{"compound": "bcc Sn", "method": "r2SCAN", "volume per atom [Å³/atom]": 27.0, "observed": "Sn (I41/amd): volume = 27.05 Å³/atom (diffraction)"}
{"compound": "ZrSiO4", "space_group": "#5", "method": "SevenNet-0 (machine-learned potential)", "volume per atom [Å³/atom]": 24.0, "observed": "ZrSiO4 (I41/amd): volume = 10.99 Å³/atom (diffraction)"}
{"compound": "alpha-quartz SiO2", "space_group": "P3121", "method": "PBEsol", "volume per atom [Å³/atom]": 12.8, "observed": "volume = 13.03 Å³/atom (diffraction)"}
{"compound": "ordered Ba0.5Sr0.5TiO3", "space_group": "#123", "method": "PBEsol", "volume per atom [Å³/atom]": 12.2}
{"compound": "ordered In0.75Al0.25P", "space_group": "#215", "system": "(001) plane strained biaxially by -2.4%", "method": "PBE", "volume per atom [Å³/atom]": 24.4}
{"compound": "HfSi3C4", "space_group": "P3m1", "method": "PBEsol", "volume per atom [Å³/atom]": 11.7}
{"compound": "SbGaN2", "space_group": "#156", "method": "SCAN", "volume per atom [Å³/atom]": 16.3}
{"compound": "Sr2CuCl4I2", "space_group": "#139", "system": "at 1.5 GPa", "method": "r2SCAN", "remark": "doubtful", "volume per atom [Å³/atom]": 30.2}
{"compound": "NbO2", "space_group": "#88", "method": "PBE", "volume per atom [Å³/atom]": 11.9}
{"compound": "InGaAlAs3", "space_group": "#156", "method": "PBEsol", "volume per atom [Å³/atom]": 24.5}
{"compound": "YFe3", "space_group": "#166", "system": "uniaxial strain ε = -0.75% along [0001]", "method": "PBEsol", "volume per atom [Å³/atom]": 14.2}
{"compound": "ScCd4", "space_group": "#87", "system": "uniaxial strain ε = -2% along [001]", "method": "PBEsol", "volume per atom [Å³/atom]": 20.4}
{"compound": "Sc2BiFeO6", "space_group": "#8", "method": "PBEsol", "volume per atom [Å³/atom]": 17.0}
{"compound": "LiIn", "space_group": "#221", "method": "PBE", "volume per atom [Å³/atom]": 19.6, "observed": "LiIn (Fd-3m): volume = 19.53 Å³/atom (diffraction)"}
{"compound": "NiHgSi4", "space_group": "P4/mmm", "system": "at 6 GPa", "method": "MACE-MPA-0 (machine-learned potential)", "volume per atom [Å³/atom]": 16.0}
{"compound": "Co2Pt2PdNi", "space_group": "C2/m", "system": "at 1.5 GPa", "method": "EAM (force field)", "volume per atom [Å³/atom]": 12.8}